| crystal | space group | case | method | remark | result | measured |
|---|---|---|---|---|---|---|
| ZrSSe | - | two-dimensional structure | DFT (PBE) | - | E$_{vac}$ − E$_{VBM}$ 5.84 eV | - |
| YInO3 | R3c | - | DFT (PBEsol) | without LO-TO splitting | highest Γ-point phonon frequency 578 cm^-1 | YInO3 (P63cm): highest zone-centre phonon 611 cm⁻¹ (powder, 295 K, Raman) |
| Fe$_{2}$CoNi | Pmm2, #25 | - | SevenNet-0 (machine-learned potential) | without LO-TO splitting | highest Γ-point phonon frequency 263 cm^-1 | - |
| Li$_{2}$TaNbO$_{6}$ | R3, #146 | ε_[1$\bar{1}$00] = +1.5%, uniaxial | DFT (PBEsol) | - | atomic volume 10.6 A^3/atom | - |
| TlGaPAs | P3m1, #156 | - | PET-OMat-S (machine-learned potential) | - | lowest zone-center optical phonon frequency (negative if imaginary) 38.74 cm^-1 | - |
| ordered Hf$_{0.5}$Zr$_{0.5}$O$_{2}$ | Pc, #7 | -2.4% strain along [001], no Poisson relaxation | SevenNet-0 (machine-learned potential) | - | total energy per atom referenced to zero strain 7.273 meV/atom; tension-positive uniaxial stress -8.692 GPa | - |
| Cu$_{2}$Al$_{3}$ | P$\bar{3}$m1, #164 | - | DFT (PBE) | - | DOS within ~0.2 eV of E$_{F}$ 0.268 states/eV per atom | - |
| ordered WSe$_{0.5}$Te$_{1.5}$ | P3m1, #156 | - | DFT-LDA | doubtful: it includes the strain energy of another functional's geometry | E$_{form}$ -0.20 eV atom⁻¹ | - |